Calculated properties

Q: What does GGA-PBEsol give for monoclinic Mo3NbTa [Cm] (+2% [010] uniaxial strain, lateral dimensions fixed)?
A: The DOS near EF (about ±0.2 eV) is 0.551 states/eV per atom, the energy relative to the unstrained structure is 7.808 meV per atom and the uniaxial tensile stress (negative in compression) is 8.054 GPa.

Task: estimate the GGA-PBE result for Sb3AlPAs3 [Pm].
Answer: DOS near EF (about ±0.2 eV) 0.200 states/eV per atom

Q: What does GGA-PBE give for Al3Ni2 [R-3m] (+1% uniaxial strain along [0001])?
A: The DOS near EF (about ±0.2 eV) is 0.641 states/eV per atom, the energy relative to the unstrained structure is 0.781 meV per atom and the uniaxial tensile stress (negative in compression) is 1.402 GPa.

Task: estimate the PW91 result for tetragonal Al2NiRh [P4/mmm] (ε_[001] = -1.2%, uniaxial).
Answer: DOS near EF (about ±0.2 eV) 0.450 states/eV per atom, average Fermi velocity 4.348 10⁵ m/s, energy relative to the unstrained structure 0.811 meV per atom and uniaxial tensile stress (negative in compression) -1.024 GPa

Task: estimate the rVV10 result for hexagonal CoFe [P-6m2] (in the FePd lattice).
Answer: DOS near EF (about ±0.2 eV) 1.993 states/eV per atom, average Fermi velocity 1.732 10⁵ m/s, spin polarization near EF -83.49 % and maximum local spin moment 2.752 μ_B
Experimentally, unstrained Fe0.5Co0.5 (alloy) has an ordered moment of 2.9 μB (for Fe, neutron diffraction).

Q: What does GGA-PBE give for delafossite CrPdO2 (shear strain of +1.2% between the [0001] and [1-100] directions) (remark: not the ground state; doubtful)?
A: The DOS near EF (about ±0.2 eV) is 0.327 states/eV per atom and the spin polarization near EF is 20.47 %.

Q: What does GGA-PBEsol give for rhombohedral FeLaO3 [R-3c] (pressurized to 3 GPa) (remark: doubtful)?
A: The DOS near EF (about ±0.2 eV) is 0.557 states/eV per atom.

Q: What does LAK give for hexagonal ZrHf [P-6m2]?
A: The DOS near EF (about ±0.2 eV) is 0.680 states/eV per atom and the average Fermi velocity is 4.193 10⁵ m/s.

Q: What does SCAN give for rhombohedral HfCaAs2 [R-3m]?
A: The DOS near EF (about ±0.2 eV) is 0.123 states/eV per atom.

Task: estimate the vdW-DF result for Ti3Nb3C4 [P-3m1] (at 10 GPa).
Answer: DOS near EF (about ±0.2 eV) 0.439 states/eV per atom

Task: estimate the GGA-PBE result for orthorhombic Si3C2 [Imm2] (pressurized to 20 GPa).
Answer: DOS near EF (about ±0.2 eV) 0.161 states/eV per atom

Q: What does r²SCAN give for ZnSnN2 [P-6m2]?
A: The DOS near EF (about ±0.2 eV) is 0.238 states/eV per atom and the average Fermi velocity is 2.848 10⁵ m/s.

Task: estimate the rev-vdW-DF2 result for HfSnTe3S [Pm] (remark: doubtful).
Answer: DOS near EF (about ±0.2 eV) 0.222 states/eV per atom

Task: estimate the r²SCAN result for Lu2Pd2Sn [P4/mbm] (on the lattice of Lu2Pd2Pb).
Answer: DOS near EF (about ±0.2 eV) 0.464 states/eV per atom

Q: What does r²SCAN+D3(BJ) give for orthorhombic AlPTe4 [I222] (remark: doubtful)?
A: The DOS near EF (about ±0.2 eV) is 0.230 states/eV per atom.

Q: What does BLYP give for TiMo3Ru4 [Cmmm] (on the lattice of TiNb3Ru4)?
A: The DOS near EF (about ±0.2 eV) is 0.739 states/eV per atom.

Q: What does PBE+D2 give for SbVSe4 [P-6m2]?
A: The DOS near EF (about ±0.2 eV) is 0.424 states/eV per atom, the spin polarization near EF is -22.99 % and the maximum local spin moment is 0.909 μ_B.

Task: estimate the GGA-PBEsol result for monoclinic MoNb2ZrN4 [P2/m] (ε_[010] = +1.6%, uniaxial).
Answer: DOS near EF (about ±0.2 eV) 0.290 states/eV per atom, energy relative to the unstrained structure 3.218 meV per atom and uniaxial tensile stress (negative in compression) 5.937 GPa

Task: estimate the r²SCAN+SOC result for hexagonal SnSb [P6/mmm].
Answer: DOS near EF (about ±0.2 eV) 0.492 states/eV per atom and average Fermi velocity 13.73 10⁵ m/s

Task: estimate the GGA-PBEsol result for cubic Rh3Ti [Pm-3m].
Answer: DOS near EF (about ±0.2 eV) 0.870 states/eV per atom and average Fermi velocity 4.194 10⁵ m/s

Q: What does DFT-LDA give for tetragonal CuNd2O4 [I4/mmm] (ε_[001] = -0.75%, uniaxial)?
A: The DOS near EF (about ±0.2 eV) is 2.669 states/eV per atom, the spin polarization near EF is 97.26 %, the maximum local spin moment is 2.700 μ_B, the energy relative to the unstrained structure is 0.564 meV per atom and the uniaxial tensile stress (negative in compression) is -1.670 GPa.
Measurements on CuNd2O4 (I4/mmm) find an ordered moment of 1.3 μB (for Nd, roughly, at 0.4 K, by neutron scattering, on a single crystal).

Task: estimate the DFT-LDA result for beta-W.
Answer: DOS near EF (about ±0.2 eV) 0.277 states/eV per atom

Q: What does rev-vdW-DF2 give for SnTe [P63/mmc]?
A: The DOS near EF (about ±0.2 eV) is 0.156 states/eV per atom, the average Fermi velocity is 5.981 10⁵ m/s and the energy per atom referenced to the Cmcm structure is 22.34 meV per atom.

Q: What does GGA-PBE give for orthorhombic TiGeSi [F222]?
A: The DOS near EF (about ±0.2 eV) is 0.364 states/eV per atom.